Benchmark for skutterudite IrAs3

Lattice thermal conductivity at 300 K
- calculated, Boltzmann equation in r2SCAN: 24.7 W/(m K)
- experiment: 9 W/(m K) (thermal conductivity, skutterudite, 300 K)

Lattice constant a
- calculated, r2SCAN: 8.514 Å
- calculated, BEEF-vdW: 8.628 Å
- calculated, PBEsol: 8.484 Å
- calculated, optB88-vdW: 8.598 Å
- calculated, PBE0: 8.475 Å
- calculated, PBE: 8.584 Å
- calculated, OFR2: 8.488 Å
- calculated, HSEsol: 8.421 Å
- calculated, LAK: 8.606 Å
- calculated, HSE06: 8.476 Å
- calculated, HSE06+D3: 8.383 Å
- calculated, revTPSS: 8.49 Å
- calculated, RPBE: 8.632 Å
- calculated, B3LYP: 8.618 Å
- experiment: 8.467 Å
- experiment: 8.469 Å (skutterudite, 298 K)
- experiment: 8.47 Å (unfilled skutterudite, powder XRD)

Volume
- calculated, HSE06: 19.03 Å³/atom
- calculated, vdW-DF3-opt2: 19.5 Å³/atom
- calculated, B3LYP: 20 Å³/atom
- calculated, PET-OMat-S (machine-learned potential): 19.9 Å³/atom
- calculated, PBEsol: 19.08 Å³/atom
- calculated, PBE0: 19.02 Å³/atom
- calculated, LDA: 18.74 Å³/atom
- calculated, r2SCANh: 19.08 Å³/atom
- calculated, vdW-DF2: 21.85 Å³/atom
- calculated, PBE+D3: 19.18 Å³/atom
- calculated, BEEF-vdW: 20.07 Å³/atom
- calculated, PBE: 19.76 Å³/atom
- calculated, OFR2: 19.11 Å³/atom
- calculated, r2SCAN: 19.29 Å³/atom
- experiment: 18.97 Å³/atom (diffraction)

Density
- calculated, r2SCAN: 8.97 g/cm³
- calculated, PBE: 8.76 g/cm³
- calculated, r2SCAN+rVV10: 9.05 g/cm³
- experiment: 9.12 g/cm³ (skutterudite, 298 K, X-ray density)

Bulk modulus
- calculated, r2SCAN: 143 GPa
- calculated, revPBE+D3: 147 GPa
- calculated, vdW-DF3-opt2: 133 GPa
- calculated, r2SCAN+D3: 149 GPa
- calculated, revPBE: 124 GPa
- calculated, PBE: 129 GPa
- calculated, LDA: 151 GPa
- calculated, optB86b-vdW: 135 GPa
- calculated, PBE0: 153 GPa
- calculated, r2SCAN, Reuss's bound at 300 K: 140 GPa
- calculated, AM05: 144 GPa
- calculated, PET-OMat, Reuss's bound at 300 K, on a structure that the potential relaxed and DFT didn't: 117 GPa
- calculated, HSEsol: 161 GPa
- calculated, HSE06: 152 GPa
- experiment: 150 GPa (skutterudite)